First-principles data

vdW-DF-cx predicts that CrMo3C2N2 (P-6m2) has a calculated bandgap energy of 0.00 eV.

PBEsol predicts that ThPb (P4/mmm) has a DOS near E_F (about ±0.2 eV) of 0.737 states/eV per atom and a mean carrier speed at the Fermi energy of 4.431 10⁵ m/s.

WC gives LaYCu2O4 (P-3m1) a Voigt–Reuss–Hill shear modulus of 26.16 GPa, a modulus of elasticity (Hill average) of 72.99 GPa, a C11 of 168.1 GPa, a C12 of 72.33 GPa and a C13 of 86.61 GPa.

HSE06+D3(BJ) predicts that C32H22Br2O2 (P-1) (remark: doubtful) has a directionally averaged hole effective mass (harmonic mean) of 1.436 m_e.

MN15 predicts that Ge4SPoTe2 (Fmm2) (remark: doubtful) has a calculated smallest direct gap of 1.823 eV.

r²SCAN gives HfCo4Al5 (P4/mmm) a volume of 12.6 Å3/atom.

PET-OMAD-S (machine-learned potential) gives B5PBi2Sb2 (Imm2) a formation energy of 0.48 eV atom⁻¹.

GW (G0W0@PBE) gives C4H6Cl10Sn4 (P-1) a calculated smallest direct gap of 4.985 eV.

SevenNet-l3i5 (machine-learned potential) gives PdSn3P4 (I-42m) a volume of 24.9 Å3/atom.

MS1 predicts that Zn2SnSe4 (I-42m) has a directionally averaged hole effective mass (harmonic mean) of 0.416 m_e.

r2SCAN+D3(BJ) gives SnCl3Br (Pmn21) (at 1 GPa) a directionally averaged hole effective mass (harmonic mean) of 1.668 m_e.

mTASK predicts that ordered Cd0.5Hg0.5S (Pna21) ((001) in-plane biaxial strain of +0.75%) has a directionally averaged hole effective mass (harmonic mean) of 0.357 m_e.

r2SCAN+D3(BJ)-ATM gives NbAlRu (Pmma) a DOS near E_F (about ±0.4 eV) of 0.632 states/eV per atom.

WC predicts that B2 IrAl (Pm-3m) (+1.5% [001] uniaxial strain) (remark: doubtful: the average over energy may be far from the value at the Fermi level itself, and can even change the other way) has a DOS near E_F (about ±0.2 eV) of 0.334 states/eV per atom.

rev-vdW-DF2 predicts that S (P3221) (at 1.5 GPa) has a volume of 21.5 Å3/atom. Experiment gives S (Fddd) at ambient pressure a volume of 25.76 Å³/atom (298 K, diffraction).

r²SCAN gives U2O2Te (I4/mmm) a largest on-site spin moment of 2.745 μB.